Simulation summary

As measured, Sc2MgSe4 (Fd-3m) has an optical gap of 2.3 eV (a weak edge, below a stronger one near 2.8 eV, at 295 K, from a Tauc plot of absorption, on a powder). When Sc2MgSe4 spinel is calculated with hybrid DFT (HSE06), the calculated direct band gap is 2.046 eV.
When unstrained CdSiP2 (I-42d) is measured, the smallest direct gap is 2.71 eV (300 K, reflectance spectra). When cadmium silicon phosphide chalcopyrite (uniaxial strain ε = +0.5% along [100]) is calculated with DFT (PBEsol), the calculated direct band gap is 1.221 eV.
In experiments on ZnO (P63mc), the band gap is 3.2 eV (wurtzite). We ran mBJ on wurtzite zinc oxide and found that its calculated direct band gap is 2.586 eV.
We ran evGW0@PBEsol on CsNaAuBi in Ama2 and found that its calculated direct band gap is 0.997 eV.